Calculated properties

* Sc3Cu4 (I4/mmm): GAM net magnetic moment μ 0.06 μB/atom
* InAu₃Mn (P2₁/m): r2SCAN meta-GGA net magnetic moment μ 0.87 μB/atom
* PrSCl (P4/nmm): HSE06 hybrid DFT net magnetic moment μ 0.67 μB/atom
* Ni₂Co₅Si₂Ge₂ (P3m1), uniaxial [112̄0] strain of +2%: DFT-LDA net magnetic moment μ 0.10 μB/atom
* Rb3MnO4 (I-42m), at 0.5 GPa: r2SCAN meta-GGA net magnetic moment μ 0.25 μB/atom
* Ga₂Mn₂Sm (I4/mmm): r2SCAN meta-GGA (remark: not the ground state) net magnetic moment μ 2.63 μB/atom
* Co₂Fe₄Ti₇ (C2/m): DFT (PBEsol) net magnetic moment μ 0.26 μB/atom
* MnN (I4/mmm), (001) in-plane biaxial strain of +2%: DFT (PBEsol) net magnetic moment μ 0.00 μB/atom
* B2 MnRh: r²SCAN+SOC net magnetic moment μ 2.08 μB/atom
* V₃Se₄ (P1̄), uniaxial [100] strain of +1.5%: r2SCAN meta-GGA net magnetic moment μ 0.00 μB/atom
* FeCo5Li2 (I4/mmm): DFT (PBEsol) net magnetic moment μ 1.24 μB/atom
* ZnVO3 (R-3): HSE06 hybrid DFT net magnetic moment μ 0.20 μB/atom
* GaFe₂Ti (Fm3̄m): DFT (PBEsol) net magnetic moment μ 0.22 μB/atom
* PdCo (Pm3̄m): WC net magnetic moment μ 1.11 μB/atom; vs measured: PdCo (alloy, Fm-3m): saturation moment per atom = 1.165 μB (magnetic induction)
* Al₇Co₂Mn₂ (C2/m), ε_biax = +2% in the (001) plane, all other strains zero: r2SCAN meta-GGA net magnetic moment μ 0.62 μB/atom
* MnGe₂O₅ (P1̄), in the HgGe₂O₅ lattice: DFT (PBEsol) net magnetic moment μ 0.62 μB/atom
* ZnMnS₂ (P3m1), ferromagnetic: DFT (PBEsol) net magnetic moment μ 1.25 μB/atom
* AcMnTeO6 (P-31m): PBEsol+SOC (remark: not the ground state) net magnetic moment μ 0.33 μB/atom
* FeTlSi₃O₈ (P1̄): r2SCAN meta-GGA net magnetic moment μ 0.00 μB/atom
* NiRu₄Co₅ (P3m1): DFT (PBEsol) (remark: doubtful) net magnetic moment μ 0.64 μB/atom
* V5S8 (C2/m), +0.5% biaxial strain in the (100) plane: HSE06 hybrid DFT net magnetic moment μ 0.69 μB/atom
* KTmS2 (R-3m): LDA+U (remark: doubtful: the run may have ended in a false, metastable or unconverged electronic or spin state) net magnetic moment μ 0.45 μB/atom
* Cu₂TiSc (P4/mmm): vdW-DF-cx net magnetic moment μ 0.11 μB/atom
* RhIrFe₂Ti₄ (P4/mmm): DFT (PBEsol) net magnetic moment μ 0.18 μB/atom